First-principles data

* 3C-SiC [F-43m], +1.2% uniaxial strain along [001]: PBEsol average volume per atom 10 Å³/atom; vs measured: unstrained SiC (F-43m): volume = 10.35 Å³/atom (diffraction)
* tetragonal CaCu$_2$S$_2$ [I4/mmm]: PBEsol average volume per atom 16 Å³/atom
* orthorhombic TaV$_3$O$_8$ [Amm2], ε_[010] = +0.5%, uniaxial: PBEsol average volume per atom 12 Å³/atom
* wurtzite aluminum nitride: PET-OMat-S (machine-learned potential) min. optical phonon freq. at Γ (imag. as negative) 232.7 cm^-1
* CoNi3Si4 [Pmc21], +0.8% biaxial strain in the (001) plane: GFN1-xTB (tight binding) (remark: doubtful: it relaxed to a cell whose proportions differ from the given one's by over 8%) average volume per atom 14 Å³/atom
* tetragonal TeMoO$_6$ [P4/mmm]: PBEsol (remark: doubtful) E$_f$ -1.4 eV atom⁻¹
* trigonal Sn$_3$SSe$_2$ [P$\bar{3}$m1], constrained to the Pb$_3$SSe$_2$ lattice: PBEsol+SOC calculated bandgap 0.0 eV
* D019 Fe$_3$Sn [P6$_3$/mmc], non-spin-polarized: PBEsol DOS within ~0.2 eV of E$_F$ 3.081 states/eV per atom
* monoclinic La$_2$YLuO$_6$ [Pm], (100) biaxial strain, ε = +0.8%: PBE average volume per atom 15 Å³/atom
* rhombohedral ordered Mg$_{0.2}$Zn$_{0.8}$O [R3m], +4.5% biaxial (0001) strain at constant perpendicular cell length: LDA calculated minimum direct energy gap 0.634 eV; vs measured: Mg0.2Zn0.8O (alloy, Fm-3m): smallest direct gap = 4.73 eV (film, abstract says band gap)
* c-boron arsenide: PBEsol lattice constant a 4.778 angstrom, mass density 5.222 g/cm3, ⟨d$_{NN}$⟩ 2.069 angstrom, minimum first-shell coordination distance d$_{min}$ of B 2.069 angstrom, d$_{max}$ from B to its first coordination shell 2.069 angstrom; vs measured: a = 4.777 Å (zinc blende, single crystal, 300 K, single-crystal XRD), density = 5.22 g/cm³
* ordered Hf$_{0.8}$Zr$_{0.2}$S$_2$, nanosheet, uniaxial strain of +2% in the sheet plane, transverse to the shortest primitive vector: PBE conduction band minimum below the vacuum level 5.2 eV
* Mn3RhN [Pm-3m], at 12 GPa: PBE+rVV10L min. optical phonon freq. at Γ (imag. as negative) -124.8 cm^-1
* orthorhombic Ti$_3$V$_2$N$_5$ [Immm], ε_[100] = -1%, uniaxial: r2SCAN d$_{max}$ from V to its first coordination shell 2.098 angstrom, mean transverse strain ε$_{trans}$ 0.268 %
* monoclinic SnPS$_3$ [P2$_1$/c], (001) biaxial strain, ε = +0.75%: PBE0@PBE calculated bandgap 3.2 eV
* tetragonal KLaSn$_2$O$_6$ [P4/mmm], (110) biaxial strain, ε = -1%: r2SCAN+rVV10 calculated minimum direct energy gap 3.104 eV